Calculated properties

r2SCAN+rVV10 predicts that a (101)-oriented tetragonal MnTl2Cl2Br4 surface in I4/mmm, no. 139 (film thickness 17.1 Å) has a maximum local spin moment of 3.099 μ_B. DFT-PBEsol gives a (100)-oriented tetragonal MoCs2OCl5 surface in I4mm, no. 107 (film thickness 3.6 Å) a maximum local spin moment of 0.442 μ_B. DFT-HSE06 predicts that Cr2HfZrN4 in R3m has a maximum local spin moment of 2.524 μ_B. MVS predicts that a Mo substitutional on Ta in 1:2 ordered perovskite Ta2MgBa3O9 (on 1 of 6 sublattice sites) (remark: doubtful: differences from other cells or methods may come from unequal k-meshes, smearings or other settings) has a maximum local spin moment of 0.776 μ_B. GAM gives cubic OsLaRa2O6 in Fm-3m, no. 225 (remark: not the ground state) a maximum local spin moment of 2.038 μ_B. DFT-HSE06 gives thortveitite-type Co2P2O7 a maximum local spin moment of 2.766 μ_B. r2SCAN+D3(BJ) gives the (100) surface of CuNb2O6 in P-1 (7.3 Å film) (remark: not the ground state) a maximum local spin moment of 0.683 μ_B. HSE12s gives a (10-10)-oriented trigonal CrAg2O2 surface in P-3m1, no. 164 (film thickness 7.6 Å) a maximum local spin moment of 2.641 μ_B. DFT-PBEsol predicts that a (110)-oriented tetragonal FeTa5 surface in P4/mmm, no. 123 (film thickness 4.5 Å) has a maximum local spin moment of 0.000 μ_B. DFT-r2SCAN predicts that a (111)-oriented cubic ReTl2Cl6 surface in Fm-3m, no. 225 (film thickness 11.2 Å) (remark: not the ground state) has a maximum local spin moment of 2.025 μ_B. DFT-r2SCAN gives a (010)-oriented orthorhombic BiMnS2Cl surface in Pnma, no. 62 (film thickness 5.7 Å) (remark: not the ground state) a maximum local spin moment of 4.429 μ_B. r2SCAN+rVV10 predicts that stannite SnFeCu2S4 (remark: not the ground state) has a maximum local spin moment of 3.316 μ_B. DFT-HSE06 gives a (100)-oriented tetragonal CrCuSr2O3S surface in P4/nmm, no. 129 (film thickness 3.9 Å) a maximum local spin moment of 2.467 μ_B. TM gives trigonal CoRuSrO6 in P312, no. 149 a maximum local spin moment of 0.851 μ_B. DFT-HSE06 gives a (110)-oriented orthorhombic Pt3Co surface in Pmmm, no. 47 (film thickness 4.4 Å) a maximum local spin moment of 2.542 μ_B. PBEsol+SOC gives monoclinic TbHO2 a maximum local spin moment of 5.756 μ_B and a maximum absolute local orbital moment of 1.480 μ_B. Experiment gives it an ordered moment of 8.02 μB (for Tb, at 4.2 K, by neutron diffraction, on a powder).